Task: estimate the r²SCAN result for F12K2Rb2SiTi (R-3m).
Answer: crystal density 3.18 g/cm3, formation energy ΔE_cp relative to the most competing phases 17 meV atom⁻¹ and cohesive energy per atom 4.74 eV/atom

Q: What does r²SCAN give for Fe2Ge2MnNi (P-3m1)?
A: The volume per atom is 12.2 Å^3/atom.

Q: What does GGA-PBEsol give for As4MoNb4 (I4/m)?
A: The bulk elastic modulus is 124 GPa.

Q: What does r2SCAN+rVV10 give for arsenic(II) sulfide (C2/m)?
A: The net magnetic moment μ is 0.00 μ_B/atom.

Q: What does r2SCAN+rVV10 give for Ti2MnNiGe2 (Pmn21)?
A: The maximum magnetic moment on an individual atom is 3.03 μB, the saturation magnetization is 0.00 T, the modulus of the electron spin polarization P(E_F) is 0.00 % and the magnetic energy difference ΔE = E_other − E_FM (lowest-energy other order) is -33 meV per magnetic atom.

Q: What does r²SCAN give for the (101) surface of FNbO3Sn (Cc)?
A: The surface energy per unit area is 0.57 J m⁻².

Task: estimate the r²SCAN result for La2PdSiO6 (P21/c).
Answer: computed minimum direct energy gap 2.64 eV

Task: estimate the r²SCAN result for the (012) surface of Pd2V (Pnma).
Answer: work function 4.35 eV

Q: What does r²SCAN give for Rh2Ti3 (I4/mmm)?
A: The crystal density is 7.70 g/cm3, the formation energy ΔE_cp relative to the most competing phases is 17 meV atom⁻¹, the cohesive energy per atom is 5.70 eV/atom and the electronic density of states at the Fermi level N(E_F) is 0.74 per eV per atom.

Task: estimate the r2SCAN+rVV10 result for Cd6TeSe5 (Pmm2).
Answer: net magnetic moment μ 0.00 μ_B/atom

Task: estimate the r²SCAN result for ordered Cs0.6Rb0.4Au (R-3m).
Answer: volume per atom 45.6 Å^3/atom

Task: estimate the r2SCAN+U+rVV10 result for GeMnO6Te (P21).
Answer: maximum magnetic moment on an individual atom 4.17 μB, saturation magnetization 0.00 T and magnetic energy difference ΔE = E_other − E_FM (lowest-energy other order) -13 meV per magnetic atom

Q: What does r²SCAN give for Ba3V4Ag3 (C2/m) (no spin)?
A: The crystal density is 5.78 g/cm3, the cohesive energy per atom is 3.44 eV/atom and the electronic density of states at the Fermi level N(E_F) is 1.037 per eV per atom.

Q: What does r2SCAN+rVV10 give for Te5Zr2 (P21/m)?
A: The ΔH_f is -0.92 eV/atom.

Q: What does r2SCAN+U give for BaCuFeO3 (Pc)?
A: The volume per atom is 16.1 Å^3/atom.

Task: estimate the r²SCAN result for Ge2La2N5V (Cmc21).
Answer: ΔH_f -0.91 eV/atom

Q: What does G0W0 with spin-orbit coupling give for Bi2O6RbV (Cc)?
A: The computed band-gap energy is 4.52 eV.

Task: estimate the r²SCAN result for GePd6Sb2 (P-62m).
Answer: net magnetic moment μ 0.00 μ_B/atom

Task: estimate the r²SCAN result for Fe3SbTi2 (P-3m1).
Answer: modulus of rigidity 58 GPa and modulus of elasticity in tension 145 GPa

Q: What does GGA-PBEsol give for CoPd2Ti (P4mm)?
A: The ΔH_f is -0.53 eV/atom.

Q: What does the RPA on a reaction (on r2SCAN's orbitals, with some energies from r2SCAN+U) give for Cu2O4Zn (Fd-3m) (reaction: release_O2) (remark: from its rivals)?
A: The reaction energy for O2 release in the random phase approximation is -0.31 eV per molecule.

Q: What does r2SCAN+rVV10 give for AgAsCo (P21/m)?
A: The net magnetic moment μ is 0.07 μ_B/atom.

Task: estimate the r2SCAN+rVV10 result for Mg2(CH2O2N)(BO3) (Ama2).
Answer: crystal density 1.77 g/cm3, formation energy ΔE_cp relative to the most competing phases 78 meV atom⁻¹ and cohesive energy per atom 5.37 eV/atom

Task: estimate the r2SCAN+U, by a search for non-collinear orders result for Cu3FeO3 (Amm2).
Answer: net moment μ_net with unconstrained spin directions 0.00 μB per formula unit

Task: estimate the r²SCAN result for O4RuTa (I41md).
Answer: modulus of rigidity 100 GPa and modulus of elasticity in tension 264 GPa

Task: estimate the r2SCAN+rVV10 result for IrO5Ru (Cmcm).
Answer: volume per atom 11.8 Å^3/atom

Task: estimate the r2SCAN+U result for Cr4Cu8Ge7O24 (P2/m).
Answer: net magnetic moment μ 0.00 μ_B/atom

Q: What does derived from r2SCAN and from the RPA on formation and cohesion (on r2SCAN's orbitals) give for La3Ga2P (Cmmm)?
A: The absolute deviation of the functional's formation energy E_f from the RPA value is 0.10 eV/atom.

Task: estimate the r2SCAN+rVV10 result for ordered In0.5Al0.5Bi (I-42d).
Answer: volume per atom 34.7 Å^3/atom

Task: estimate the r²SCAN result for IrLaO5Y (C2/m) (no spin).
Answer: crystal density 7.53 g/cm3, cohesive energy per atom 6.31 eV/atom and electronic density of states at the Fermi level N(E_F) 0.693 per eV per atom

Task: estimate the r²SCAN result for Pt4Ge (P4/mmm).
Answer: computed band-gap energy 0.00 eV

Task: estimate the HSE result for MgNb2O6 (Pbcn).
Answer: computed band-gap energy 5.20 eV
In experiments on MgNb2O6 (Pbcn), the optical gap is 4.2 eV (single crystal, 15 K, optical absorption edge).